Ru, at 4 GPa | EAM (force field) | V/N 13.5 Å³/atom [observed: Ru (P63/mmc) at ambient pressure: volume = 13.57 Å³/atom (diffraction)]
L12 Fe3Ga, -2.4% uniaxial strain along [001] | DFT-LDA | V/N 11.3 Å³/atom [observed: unstrained Fe3Ga (Pm-3m): volume = 12.45 Å³/atom (diffraction)]
Ga1 N1 | RPBE+D3 | V/N 12.1 Å³/atom [observed: volume = 11.52 Å³/atom (diffraction)]
C1 Sn1 in P63mc | GGA-PBEsol | V/N 15.9 Å³/atom
Al3 As4 Ga1 in P-4m2 | PET-OMAD-S (machine-learned potential) | V/N 22.9 Å³/atom
SnGeTe2 in P4/mmm | GGA-PBEsol | V/N 28.5 Å³/atom
Co8 Mo2 Nb1 Ta1 in P3m1, -1% uniaxial strain along [1-100] | GGA-PBEsol | V/N 11.8 Å³/atom
As4 Li4 Ni1 Pd1 in C2/m, -0.5% biaxial strain in the (001) plane | PET-OMAD-S (machine-learned potential) | V/N 17.0 Å³/atom